compound; symmetry; system; theory; volume [Å³ per atom]; observed
BeZnS2; P-4m2, no. 115; -; MACE-MPA-0 (machine-learned potential); 17; -
beta1-Cu3Al; -; -; PET-OMAD-S (machine-learned potential); 12; -
Ca4SeS3; Pm-3m, no. 221; -; GGA-PBEsol; 23; -
GePbC2; P-4m2, no. 115; -; GGA-PBEsol; 15; -
HfZrC2; I4_1/amd, no. 141; -; AM05; 12; -
Zn2STe; R3m; +1.5% biaxial strain in the (0001) plane; GGA-PBEsol; 24; -
TaReMoP3; P-6; -; GGA-PBE; 15; -
NaNCO; R3m, no. 160; -; GGA-PBEsol; 14; volume 13.93 Å³/atom (diffraction)
Zr3MoAl2N2; P3m1; -; r2SCAN meta-GGA; 16; -
antifluorite lithium sulphide; Fm-3m, no. 225; at 5 GPa; WC; 14; Li2S (Fm-3m) at ambient pressure: volume 15.62 Å³/atom (diffraction)
zinc telluride; -; ε_[111] = +2%, uniaxial; GGA-PBEsol; 28; unstrained ZnTe (F-43m): volume 28.22 Å³/atom (diffraction)
tetragonal thallium indium diselenide; I4/mcm, no. 140; -; revTPSS; 28; volume 27.90 Å³/atom (diffraction)
rock-salt strontium sulphide; -; -; CHGNet 0.3.0 (machine-learned potential); 28; volume 27.26 Å³/atom (diffraction)
SrAg2Si2; I4/mmm, no. 139; -; LAK; 21; volume 20.11 Å³/atom (diffraction)
aluminum arsenide; -; -; PW91; 24; volume 22.67 Å³/atom (diffraction)
CrB-type scandium monosilicide; -; -; GGA-PBE; 18; -